Calculated properties

TiV₃C₂As₂ (P3m1) | r²SCAN | ρ 6.42 g/cm3 | energy above the lowest-energy combination of other phases 0 meV/atom | crystal binding energy relative to isolated atoms 5.69 eV per atom | electronic density of states at the Fermi level N(E_F) 0.32 per eV per atom
PbBiO₂Cl (Cmcm) | r2SCAN+rVV10 | volume per atom 19.3 A^3/atom; vs experimental value: volume 19.49 Å³/atom (diffraction)
Ca₂RuSi₂ (C2/m) | r²SCAN | shear modulus μ 45 GPa | Young modulus 110 GPa
orthorhombic polyethylene (CH₂) | r2SCAN+rVV10 | bulk elastic modulus 29 GPa
Sc4CoZn3 (P4/mmm) | r²SCAN | elongation of the equilibrium crystal shape 1 | flatness of the Wulff construction 1.09 | Wulff-averaged surface energy 1.522 J/m^2 | formation energy ΔE_f for a 5 nm crystallite -0.174 eV per atom | equilibrium crystal shape (ECS) sphericity Ψ 0.94
PbZn15Si8O32 (P1) | r2SCANh | net spin moment 0.00 μB/atom
Pb₂SiSe₄ (P2₁/c), neutral Se vacancy, Se-rich | r²SCAN | energy of formation 2.14 eV
KBaPO₄ (Pnma) | HSE | calculated direct gap E_g^dir 6.91 eV | calculated band gap in the presence of spin-orbit coupling 6.91 eV
La32SbN31 (Pm-3m) | HSE | calculated VBM–CBM gap 0.33 eV
TiAu₂ (I4/mmm) | r²SCAN | formation enthalpy -0.48 eV per atom
Sr₃As₄ (Fdd2) | r2SCAN+rVV10 | flatness of the Wulff construction 1.062 | Wulff-averaged surface energy 0.69 J/m^2
MgHfO3 (R3c) | HSE06's gap, shifted by Allen-Heine-Cardona theory (r2SCAN) and a learned potential's expansion (of a structure that only it relaxed) | E_g (300 K, r2SCAN phonons) 6.14 eV
Ti₂NbO₆ (Cmmm) | r²SCAN | Wulff-averaged surface energy 0.94 J/m^2 | Wulff area ratio A_{hkl}/A_total for the dominant form 38 % | flatness of the Wulff construction 1.557 | equilibrium crystal shape (ECS) sphericity Ψ 0.85 | formation energy ΔE_f for a 5 nm crystallite -3.049 eV per atom
Sr₂P₂Se₆ (100) surface (P2₁/c) | r²SCAN | surface energy 0.24 J/m^2
CsZn₄P₃ (P4/mmm), neutral Zn vacancy, Zn-rich | r²SCAN | energy of formation 1.41 eV
La2AgZn5 (Cmcm) | r²SCAN | ρ 7.06 g/cm3 | energy above the lowest-energy combination of other phases 19 meV/atom | crystal binding energy relative to isolated atoms 2.60 eV per atom | electronic density of states at the Fermi level N(E_F) 0.69 per eV per atom